trigonal ZrSnS2Se2 in P3m1, under biaxial strain of -1.2% in the (0001) plane by DFT (LDA) -> directionally averaged hole effective mass (harmonic mean) 0.285 mₑ
Mg3InHf4Co6 in Pm by PET-OMat-S (machine-learned potential) -> lowest optical phonon frequency at Γ (imaginary shown as negative) 65.92 cm⁻¹
monoclinic Mo2WRu4Co in C2/m by DFT (r2SCAN) -> N(E) within ~0.2 eV of E_F 0.825 states/eV per atom
hexagonal ZrNi7 in P-6m2, in the unit cell of TaNi7 by DFT (r2SCAN) -> N(E) within ~0.2 eV of E_F 1.297 states/eV per atom, spin polarization near the Fermi level -67.88 %, maximum local spin moment 0.556 Bohr magnetons
monoclinic C2H2N6O4 in P21/c, at 1.5 GPa by BEEF-vdW -> V/N 11.1 A^3/atom [observed: C2H2N6O4 (P21/c) at ambient pressure: volume = 11.47 Å³/atom (293 K, diffraction)]
Al4GaN4As in I-4m2, +1.5% uniaxial strain along [001] by DFT (r2SCAN) (remark: doubtful) -> reflectance (589 nm) 6.416 %, optical constant n at 589 nm 1.637, extinction coefficient k at 589 nm 0.209
CsCl-type LuZn, under biaxial strain of -1.6% in the (001) plane by CHGNet 0.3.0 (machine-learned potential) -> strain energy per atom 1.807 meV per atom, average in-plane stress (tensile positive) -0.836 GPa
Mo3S2Te4 in P3m1, at 4.5 GPa by r²SCAN+D3(BJ) -> V/N 21.4 A^3/atom
tetragonal Ag5Zn4Al in P4/mmm by DFT (r2SCAN) -> N(E) within ~0.2 eV of E_F 0.224 states/eV per atom
hexagonal ZrIrSn in P-62m by PET-MAD-S 1.6 (machine-learned potential) -> E_f -0.82 eV/atom
C6Al2Cl10N2S4 in P-1 by HSE06+D3(BJ) -> V/N 21.7 A^3/atom [observed: volume = 22.63 Å³/atom (293 K, diffraction)]
tetragonal AISe, +2.4% [001] uniaxial strain by evGW0@r²SCAN -> calculated band gap 0.72 eV [observed: unstrained AgInSe2 (I-42d): band gap = 1.23 eV (approximate value)]
triclinic C4H5NO4Te in P-1 by rVV10 -> D_calc 2.624 g/cm³, average nearest-neighbor distance 1.299 angstrom, cell length a 5.760 angstrom, b 7.383 angstrom, lattice parameter c 8.426 angstrom, average Te-site bond length (2 nearest neighbors) 1.887 angstrom
tetragonal TiPtGe in P4/nmm, under biaxial strain of +0.75% in the (001) plane by DFT (r2SCAN) -> N(E) within ~0.2 eV of E_F 0.290 states/eV per atom, strain energy per atom 1.203 meV per atom, average in-plane stress (tensile positive) 1.534 GPa
tetragonal Gd2CrO6 in I-42m by DFT (PBEsol) (remark: doubtful) -> directionally averaged hole effective mass (harmonic mean) 2.410 mₑ
tetragonal Co9ZnGa2 in P4/mmm, at 12 GPa by DFT (PBEsol) -> cell length a 3.476 angstrom, lattice parameter c 10.41 angstrom, D_calc 9.710 g/cm³, average nearest-neighbor distance 2.451 angstrom, minimum first-shell distance around Zn 2.448 angstrom, maximum first-shell bond length around zinc 2.458 angstrom